Calculated properties

orthorhombic In₂La₂BaSe₇ [Pbam], after r2SCAN+rVV10 structural relaxation by an optimally tuned hybrid with spin-orbit coupling => theoretical Eg 1.76 eV
rutile-type MnF₂ by DFT-PBE => a 4.943 angstrom, cell parameter along the c axis 3.322 angstrom [measured: a = 4.873 Å (rutile)]
B2 ZrCo [Pm-3m] by rev-vdW-DF2 => E_form -0.32 eV/atom [measured: formation enthalpy = -71.6 kJ/mol (298 K, direct synthesis calorimetry)]
B3 BeTe by DFT-r2SCAN (remark: of the electrons alone, at long wavelengths) => refractive index 2.61 [measured: refractive index = 2.65 (at 589 nm)]
monoclinic CdNa₂Ge₂S₆ [Cc] by PBE0 => E_form -0.78 eV/atom
skutterudite CoAs₃ [Im3̄] by PET-MAD, Reuss's bound at 300 K, on a structure that the potential relaxed and DFT didn't => compression modulus 111 GPa [measured: bulk modulus = 101 GPa (skutterudite)]
cotunnite-type CaH₂ by revTPSS => a 5.860 angstrom, unit-cell parameter b 3.546 angstrom, cell parameter along the c axis 6.740 angstrom [measured: a = 5.925, b = 3.581, c = 6.776 Å (diffraction, on the paper's own axes)]
orthorhombic KInTe₂O₆ [Pnma] by DFT-HSE06 => theoretical Eg 4.29 eV
hexagonal MnYO₃ [P6₃cm] by LAK => net magnetization 0.27 μ_B/atom [measured: MnYO3 (hexagonal, P63cm): saturation moment per atom = 0.04 μB (in a saturating field, average per Mn over oxygen-deficient strained film on Al2O3 with coexisting ferromagnetic and antiferromagnetic regions, SQUID magnetometry)]
orthorhombic TiB [Pnma] by rVV10 => mean atomic volume 10.7 Å³/atom [measured: volume = 10.67 Å³/atom (diffraction)]
monoclinic GaTe [C2/m] by PBE0 (remark: the highest of several in any direction) => zone-center LO phonon frequency 277 cm-1
CsPbI2Br [Pnma] by optB88-vdW => theoretical min. direct gap 1.93 eV